How well do first-principles methods describe GdCo4B (P6/mmm)?

### Lattice constant c
| source | value | notes |
|---|---|---|
| experiment | 6.879 Å | CeCo4B type, 298 K |
| experiment | 6.892 Å | CeCo4B type, 298 K |
| experiment | 6.901 Å | CeCo4B type, 298 K |
| experiment | 6.885 Å | polycrystal, powder XRD |
| DFT (PBEsol) | 6.743 Å | calculated |
| PBE+U | 6.824 Å | calculated |

### Lattice constant a
| source | value | notes |
|---|---|---|
| experiment | 5.034 Å | - |
| experiment | 5.059 Å | CeCo4B type, 298 K |
| experiment | 5.058 Å | CeCo4B type, 298 K |
| DFT (PBEsol) | 4.95 Å | calculated |
| PBE+U | 5.043 Å | calculated |

### Net moment
| source | value | notes |
|---|---|---|
| experiment | 0.567 μB | saturation moment per atom |
| experiment | 0.542 μB | saturation moment per atom |
| experiment | 0.5417 μB | saturation moment per atom, polycrystal, magnetization |
| PBE+U | 0.541 μB/atom | calculated |
| r2SCAN meta-GGA | 0.423 μB/atom | calculated |